Calculated properties

| compound | space group | system | observed | functional | result |
|---|---|---|---|---|---|
| MgHCl | P63/mmc | +2.25% biaxial strain in the (11-20) plane, other dimensions held | - | B3LYP | calculated energy band gap 4.56 eV |
| La3Ru2Sn3 | #12 | - | - | WC | calculated energy band gap 0.00 eV |
| La4Ag2CdGa | #166 | - | - | PBEsol | formation enthalpy -0.33 eV atom⁻¹ |
| Ti3Ru | #71 | - | - | PET-OMat-S (machine-learned potential) | lowest optical-branch frequency at the BZ center (negative for an imaginary mode) 156.4 cm^-1 |
| ZrCoNi2Al4 | #123 | on the lattice of TiCoNi2Al4 | - | HSE06 | calculated energy band gap 0.00 eV |
| TiBi | #194 | started as P63/mmc | - | HSE06 | density of states N(E) averaged over approximately EF ± 0.2 eV 0.624 states/eV per atom |
| C4H2N10O7 | Pc | at 3 GPa | - | SOGGA11 | directionally averaged hole effective mass (harmonic mean) 3.473 m0 |
| GaScO3 | #160 | on the lattice of GaAlO3 | - | PBEsol | average nearest-neighbor distance 1.888 Å; average nearest-neighbor distance at the 5-coordinate Sc site 1.912 Å |
| YAgO2 | #194 | - | - | r2SCAN | volume per atom 16.5 Å3/atom |
| AgCu4NiSn2 | Pmm2 | -2% uniaxial strain along [010] | - | r2SCAN | unit cell dimension a 4.362 Å; unit-cell parameter b 5.493 Å; c-axis lattice parameter 4.844 Å; mass density 9.415 g/cc; average nearest-neighbor distance 2.597 Å; shortest Ag–neighbor distance in the first coordination shell 2.677 Å |
| C10H18 | #14 | at 1 GPa | C10H18 (P21/c): a = 5.264 Å (100 K, synchrotron powder X-ray diffraction, on the paper's own axes) | HSE06+D3 | unit cell dimension a 5.055 Å; unit-cell parameter b 10.09 Å; c-axis lattice parameter 8.975 Å; mass density 1.195 g/cc; average nearest-neighbor distance 1.094 Å; shortest H–neighbor distance in the first coordination shell 1.090 Å |
| tetragonal tungsten bronze K2LaNb5O15 | #127 | -3.6% biaxial strain in the (001) plane | - | BEEF-vdW | volume per atom 13.2 Å3/atom |
| Mn5Pt4Au | #123 | spins alternating (110) planes | - | PBEsol | density of states N(E) averaged over approximately EF ± 0.4 eV 0.777 states/eV per atom; maximum local spin moment 3.631 Bohr magnetons; total energy relative to the ferromagnetically initialized calculation -264.7 meV per Mn atom |
| Ru3ZnSi2 | #123 | at 9 GPa | - | r2SCAN | volume per atom 12.3 Å3/atom |
| Cd3MgS2Se2 | #65 | +0.5% uniaxial strain along [010] | - | MACE-MPA-0 (machine-learned potential) | volume per atom 21.7 Å3/atom |
| Cu2ZnCdGa2S6 | P1 | +2.4% biaxial strain in the (001) plane | - | BEEF-vdW | directionally averaged hole effective mass (harmonic mean) 0.421 m0 |